We ran HSE06+D3 on monoclinic C2N2O6S2 [C2/c] and found that its computed direct gap E_g,dir is 5.362 eV.
We ran HSE06 on orthorhombic Sr4SeTe3 [Cmmm] (on the lattice of Ca4SeTe3) and found that its computed direct gap E_g,dir is 1.881 eV.
When monoclinic V2LiNaSe3S [C2/m] (+3% biaxial strain in the (001) plane, other dimensions held) is calculated with evGW0@r2SCAN, the computed direct gap E_g,dir is 1.026 eV.
When trirutile zinc tantalate is calculated with HSE06, the computed direct gap E_g,dir is 4.435 eV and the m_h* (harmonic average over directions) is 1.842 m_0. In the lab, ZnTa2O6 (Pbcn) shows a band gap of 4.36 eV.
We ran HSE06 on tetragonal SnGe2SeTe2 [I4/mmm] and found that its computed direct gap E_g,dir is 0.340 eV.
When monoclinic C13H11Br2N2Sb [Cm] (-0.8% biaxial strain in the (001) plane) is calculated with HSE06, the computed direct gap E_g,dir is 3.002 eV, the elastic strain energy is 0.042 meV/atom and the direction-averaged in-plane stress σ_ip (positive for tension) is -0.038 GPa.
When monoclinic Cu2B2S2TeSe [C2] is calculated with PBEsol, the computed direct gap E_g,dir is 1.210 eV.
When monoclinic Pb4Na2Rb2SbAs3 [Cm] (-1% biaxial strain in the (001) plane) is calculated with HSE06, the computed direct gap E_g,dir is 0.955 eV, the m_h* (harmonic average over directions) is 0.379 m_0, the elastic strain energy is 0.944 meV/atom and the direction-averaged in-plane stress σ_ip (positive for tension) is -0.464 GPa.
We ran r2SCAN on monoclinic InSc2AlN4 [P2/m] and found that its computed direct gap E_g,dir is 1.895 eV.
We ran LDA on monoclinic strontium sulfite [P21/m] and found that its computed direct gap E_g,dir is 4.114 eV.
When orthorhombic copper(I) dicyanamide [Cmcm] (+1.2% shear strain between [001] and [100]) is calculated with DD-RSH-CAM, the computed direct gap E_g,dir is 4.907 eV and the optical transition energy (median) is 8.485 eV.
We ran LDA on BaAl2ZrO6 [R32] and found that its computed direct gap E_g,dir is 3.053 eV.
When TiRuCoAl [Pmmm] is calculated with HSEsol (remark: doubtful), the computed direct gap E_g,dir is 0.681 eV.
When trigonal SnGa2MgO6 [P-3m1] is calculated with SCAN0, the computed direct gap E_g,dir is 3.131 eV and the optical transition energy (median) is 12.42 eV.
When orthorhombic C4H12Ge [Pnma] (on the lattice of C4H12Si) is calculated with rVV10, the computed direct gap E_g,dir is 5.289 eV.
We ran r2SCAN on GeC [P3m1] (at 5 GPa) and found that its computed direct gap E_g,dir is 3.670 eV.
When monoclinic Sr2Ca2Mg2P2BiSb [Cm] is calculated with HSE12, the computed direct gap E_g,dir is 1.650 eV.
We ran HSE06 on cubic Pb2TiCaO6 [F-43m] and found that its computed direct gap E_g,dir is 3.566 eV and its optical transition energy (median) is 7.476 eV.
When rhombohedral magnesium sulfide [R3m] is calculated with rVV10, the computed direct gap E_g,dir is 3.285 eV.
We ran TASK on tetragonal Sn4PtNiFe2Ta4 [I-4] and found that its computed direct gap E_g,dir is 1.388 eV.
We ran HSE06+D3(BJ) on monoclinic C8H7SbTe2 [P21] (-0.5% biaxial strain in the (001) plane) and found that its computed direct gap E_g,dir is 1.140 eV.
When monoclinic BaP3 [P21/c] is calculated with revPBE0, the computed direct gap E_g,dir is 2.971 eV and the optical transition energy (median) is 5.712 eV.
We ran evGW@r2SCAN on orthorhombic AlHg2RbTe4 [I222] and found that its computed direct gap E_g,dir is 2.635 eV.
We ran HSE06 on rhombohedral AlBAs2 [R3m] and found that its computed direct gap E_g,dir is 1.361 eV.
When triclinic C10H10O4S2 [P-1] is calculated with HSE06+D3, the computed direct gap E_g,dir is 4.089 eV and the m_h* (harmonic average over directions) is 1.673 m_0.
We ran LDA on BaCu2O2 [I41/amd] (+1% uniaxial strain along [100]) and found that its computed direct gap E_g,dir is 1.303 eV.
We ran HSE06 on α-mercurous molybdate [C2/c] and found that its computed direct gap E_g,dir is 2.722 eV.
When rhombohedral Mg3HgS2Te2 [R3m] is calculated with HSE06, the computed direct gap E_g,dir is 1.026 eV.
We ran r2SCAN on Mg5Be2Se3Te4 [R3m] and found that its computed direct gap E_g,dir is 2.281 eV.
When monoclinic Mg2Be4SeTe5 [Cm] is calculated with HSE06, the computed direct gap E_g,dir is 3.017 eV.
When SrHfO3 [Cmcm] (+2% uniaxial strain along [100]) is calculated with HSEsol, the computed direct gap E_g,dir is 4.905 eV. In the lab, SrHfO3 (Pnma) shows a band gap of 6.1 eV (film, spectroscopic ellipsometry).
We ran r2SCAN+D3(BJ) on orthorhombic Zn2SnMgO4 [Imm2] and found that its computed direct gap E_g,dir is 2.236 eV.